{"compound": "triclinic C₉H₁₂CuN₂O₇", "space_group": "P1̄", "method": "r2SCAN+rVV10", "mean Bader atomic volume of nitrogen [Å³]": 14.6, "mean Bader atomic volume of hydrogen [Å³]": 3.9, "mean Bader atomic volume of copper [Å³]": 10.3, "mean Bader atomic volume of carbon [Å³]": 8.2, "mean Bader atomic volume of oxygen [Å³]": 16.2}
{"compound": "C10H9CdNO8", "space_group": "P-1", "method": "r2SCAN+rVV10", "valence band effective density of states N_v at 300 K [cm^-3]": 2.1e+21, "energy offset between the first and second valence bands [eV]": 0.00}
{"compound": "FrLiMgSe2", "space_group": "I-4m2", "method": "r2SCAN+rVV10", "hole effective mass in the ab plane [m₀]": 2.6, "m_h* (∥ c) [m₀]": 2.1}
{"compound": "CoPdTe4", "space_group": "C2/m", "method": "r2SCAN+rVV10", "mean Bader atomic volume of cobalt [Å³]": 12.3, "mean Bader atomic volume of palladium [Å³]": 18.1, "mean Bader atomic volume of tellurium [Å³]": 27.7}
{"compound": "cubic Na₆InBr₈", "space_group": "Fm3̄m", "method": "r2SCAN+rVV10", "calculated bandgap [eV]": 0.1}
{"compound": "tetragonal HfMn₂Al₅", "space_group": "I4/mmm", "method": "r²SCAN", "D(E_F) [per eV per atom]": 0.33}
{"compound": "orthorhombic Ni₂RhP", "space_group": "Cmcm", "method": "r²SCAN", "ε_2 at 3 eV excluding the intraband (Drude) term": 12, "ε_2 at 5 eV excluding the intraband (Drude) term": 6.5}
{"compound": "hexagonal NbRuGe", "space_group": "P6̄2m", "method": "r²SCAN", "reflectivity (450 nm) [%]": 56, "reflectivity (550 nm) [%]": 61, "reflectivity (633 nm) [%]": 58, "reflectivity (650 nm) [%]": 57}
{"compound": "Zr2SbS", "space_group": "R3m", "system": "121Sb Mössbauer spectrum", "method": "r²SCAN", "Sb Mössbauer isomer shift with respect to InSb [mm/s]": 1.26, "nuclear quadrupole coupling constant of antimony [mm/s]": 1.95, "V_zz at the Sb nucleus [×10²¹ V/m²]": -4.46, "electric field gradient asymmetry η at the antimony nucleus": 0.00}
{"compound": "orthorhombic Pr₃Os", "space_group": "Pnma", "method": "r²SCAN", "ε_2 at 0.5 eV excluding the intraband (Drude) term": 89, "ε_2 at 0.75 eV excluding the intraband (Drude) term": 60, "ε_2 at 1 eV excluding the intraband (Drude) term": 39, "ε_2 at 1.25 eV excluding the intraband (Drude) term": 32, "ε_2 at 1.5 eV excluding the intraband (Drude) term": 27, "ε_2 at 2 eV excluding the intraband (Drude) term": 24}
{"compound": "cubic CaLa₃S₄", "space_group": "Pm3̄m", "method": "r2SCAN+rVV10", "V/N [A^3/atom]": 25}
{"compound": "monoclinic RbSc₅Te₈", "space_group": "C2/m", "method": "r2SCAN + spin-orbit coupling", "Δ_SO [eV]": 0.81, "spin-orbit-induced spin splitting in the valence band [meV]": 0.00, "spin-splitting parameter α of the valence band [eV Å]": 0.00, "spin-splitting energy ΔE (CB) [meV]": 0.00, "conduction-band spin-splitting coefficient α [eV Å]": 0.00}
{"compound": "trigonal YbRe₂O₈", "space_group": "P3̄m1", "method": "r2SCAN+rVV10", "formation energy [eV atom⁻¹]": -2.2}
{"compound": "tetragonal Ca₂Ru₂SnSi", "space_group": "P4mm", "method": "r²SCAN", "wavelength of the reflectance dip [nm]": 490, "reflectivity at the dip [%]": 36}
{"compound": "monoclinic Sr₂NiMoO₆", "space_group": "P2₁/c", "method": "HSE06", "magnitude of the largest Ni magnetic moment within atomic spheres [Bohr magnetons]": 1.72, "experimental value": "Sr2NiMoO6 (I4/m): ordered moment 1.88 μB (for Ni, at 20 K, by neutron diffraction, on a powder)"}
{"compound": "rhombohedral Ag₂Cd₃P₁₀", "space_group": "R3m", "method": "r2SCAN shifted to the HSE06 gap", "refractive index perpendicular to the c axis at 589 nm": 3.94, "refractive index at 589 nm for light polarized along c": 3.86}